Simulation summary

1. AlGa₂N₃ (I4̄m2, tetragonal), under 5 GPa pressure: B3LYP calculated band gap 4.40 eV [measured: AlGa2N3 (alloy, P63mc): band gap = 4.09 eV (film, photoluminescence peak)]
2. Pb₄SSeTe₂ (P3m1, trigonal): TM (remark: doubtful) mean electron mass 0.58 electron masses
3. CaTiCu2Ge (I-4m2): optPBE-vdW volume 18.1 Å³ per atom
4. RhGaLi₂O₄ (P2/m, monoclinic): PBEsol energy of formation -1.67 eV per atom